DFT results

crystal, symmetry, system, measured, method, remark, calculated band gap [eV]
RbHS, Cmc2₁, at a pressure of 3 GPa, -, BEEF-vdW, -, 3.75
BaAl₂As₂, R3̄m, cell parameters taken from BaGa₂As₂, -, PBEsol, -, 0.00
LuCoIrGe₂, I4̄m2, "(001) biaxial strain, ε∥ = +1.5%, ε⊥ = 0", -, HSE06, -, 0.00
In₃Ga₂P₄As, Imm2, -, -, LDA, -, 0.30
Sr2GaSbO6, I4/m, -, "band gap 3.52 eV (powder, 295 K, diffuse reflectance)", r2SCAN, -, 2.25
K₂NbRuO₆, P4/mmm, -, -, HSE06, doubtful, 0.80
chalcopyrite AgGaSe₂, -, -, "band gap 1.8 eV (chalcopyrite, 298 K, direct)", r2SCAN+D3(BJ)-ATM, -, 0.88
BaSr₃Mg₂P₄, Cm, -, -, mBEEF, -, 1.80